Simulation summary

Task: estimate the DFT (PBE) result for monoclinic BaSeO₃ (barium selenite) (P2₁/m) (remark: doubtful: it includes the strain energy of another functional's geometry).
Answer: formation energy from the elements -1.90 eV per atom
In experiments on BaSeO3 (P21/m), the formation enthalpy is -1041 kJ/mol, or -2.157 eV per atom.

Q: What does MACE-MPA-0 (machine-learned potential) give for a 2D form of tetragonal SnCuO₂ (P4mm) (1L nanosheet) (remark: doubtful: it includes the strain energy of another functional's geometry)?
A: The formation energy from the elements is -0.96 eV per atom.

Q: What does PET-OMat-S (machine-learned potential) give for a 2D form of orthorhombic NdLaTe₆ (Amm2) (1L nanosheet) (remark: doubtful: it includes the strain energy of another functional's geometry)?
A: The formation energy from the elements is -1.03 eV per atom.

Q: What does r2SCAN meta-GGA give for cotunnite hafnium oxide (Pnma)?
A: The formation energy from the elements is -3.81 eV per atom.
Measurements on HfO2 (phase not stated) find a formation enthalpy of -1140 kJ/mol (298 K).

Task: estimate the DFT (PBEsol) result for hexagonal Ni₂CdPb (P-6m2) (remark: doubtful: it includes the strain energy of another functional's geometry).
Answer: formation energy from the elements 0.01 eV per atom

Task: estimate the PET-OMat-S (machine-learned potential) result for CoNi2Si6 (P-3m1).
Answer: formation energy from the elements -0.41 eV per atom

Q: What does DFT-LDA give for alpha-cristobalite silica?
A: The formation energy from the elements is -3.00 eV per atom.
Experiment gives it a formation enthalpy of -909.5 kJ/mol (α-cristobalite, 298 K).

Task: estimate the DFT-LDA result for Rb2Cs2Se3S3 (Cm) (remark: doubtful: it includes the strain energy of another functional's geometry).
Answer: formation energy from the elements -0.86 eV per atom

Q: What does DFT-LDA give for cubic ordered InSb₀.₂₅As₀.₇₅ (P-43m) (remark: doubtful: it includes the strain energy of another functional's geometry)?
A: The formation energy from the elements is -0.15 eV per atom.

Task: estimate the PET-OMat-S (machine-learned potential) result for a 2D form of In₃GaSeS₃.
Answer: formation energy from the elements -0.55 eV per atom

Task: estimate the PET-OMat-S (machine-learned potential) result for monoclinic CsGeBrCl₂ (Cm).
Answer: formation energy from the elements -1.44 eV per atom

Q: What does DFT (PBEsol) give for Al3PAs2 (I-4m2)?
A: The formation energy from the elements is -0.47 eV per atom.

Task: estimate the MACE-MPA-0 (machine-learned potential) result for rhombohedral HfTa₇C₅ (R3m).
Answer: formation energy from the elements -0.64 eV per atom

Task: estimate the PET-OMat-S (machine-learned potential) result for a 2D form of monoclinic Mo₂V₂Se₃Te₅ (Pm) (1L nanosheet) (remark: doubtful: it includes the strain energy of another functional's geometry).
Answer: formation energy from the elements -0.37 eV per atom

Task: estimate the r2SCAN meta-GGA result for monoclinic YInAlN₃ (Cm).
Answer: formation energy from the elements -1.09 eV per atom

Task: estimate the r2SCAN meta-GGA result for orthorhombic Sc₂InN₃ (Immm).
Answer: formation energy from the elements -1.40 eV per atom

Task: estimate the PET-MAD-S 1.6 (machine-learned potential) result for TaNbW2Si8 (P-1).
Answer: formation energy from the elements -0.36 eV per atom

Q: What does revPBE+D3(BJ) give for orthorhombic Cs₂PbSnI₄Br₂ (Pmmm)?
A: The formation energy from the elements is -1.59 eV per atom.

Task: estimate the PBE+D3(BJ) result for a sheet of SnPtS4 (C2/m) (1 layer).
Answer: formation energy from the elements -0.42 eV per atom

Q: What does DFT (PBE) give for tetragonal ZrSnO₄ (I4₁/amd)?
A: The formation energy from the elements is -2.25 eV per atom.

Q: What does DFT (PBEsol) give for monoclinic ZrHfTi₂N₄ (C2/m)?
A: The formation energy from the elements is -1.93 eV per atom.

Task: estimate the MACE-MPA-0 (machine-learned potential) result for Cs2SnClI5 (I4mm).
Answer: formation energy from the elements -1.18 eV per atom

Q: What does DFT-LDA give for a 2D form of monoclinic GeBiSbTe₄ (P2₁/m) (1L nanosheet) (remark: doubtful: it includes the strain energy of another functional's geometry)?
A: The formation energy from the elements is -0.10 eV per atom.

Q: What does r2SCAN meta-GGA give for α-cesium lead iodide (Pm-3m)?
A: The formation energy from the elements is -1.31 eV per atom.
In the lab, CsPbI3 (Pnma) shows a formation enthalpy of -538.9 kJ/mol (solution calorimetry in DMSO).

Q: What does DFT (PBE) give for trigonal RuCu₂Al₆ (P-3m1)?
A: The formation energy from the elements is -0.23 eV per atom.

Task: estimate the r2SCAN meta-GGA result for tetragonal Pb₂MoWO₈ (I-4).
Answer: formation energy from the elements -2.05 eV per atom

Q: What does rVV10 give for a sheet of ThTe3 (P21/m) (1 layer)?
A: The formation energy from the elements is -0.86 eV per atom.

Task: estimate the DFT (PBEsol) result for CaCu5-type LaCo₅ (P6/mmm).
Answer: formation energy from the elements 0.01 eV per atom

Q: What does MACE-MPA-0 (machine-learned potential) give for hexagonal ThCu₂ (P6/mmm)?
A: The formation energy from the elements is -0.21 eV per atom.

Task: estimate the SevenNet-l3i5+D3(BJ) (machine-learned potential) result for a 2D form of monoclinic As₂Se₃ (arsenic triselenide) (P2₁/c) (1L nanosheet).
Answer: formation energy from the elements 0.03 eV per atom

Task: estimate the AM05 result for Pt2Pd2GeSi3 (Pm) (remark: doubtful: it includes the strain energy of another functional's geometry).
Answer: formation energy from the elements -0.65 eV per atom

Task: estimate the PBE+D3(BJ) result for rhombohedral Li₂BiSbO₆ (R3) (remark: doubtful: it includes the strain energy of another functional's geometry).
Answer: formation energy from the elements -1.50 eV per atom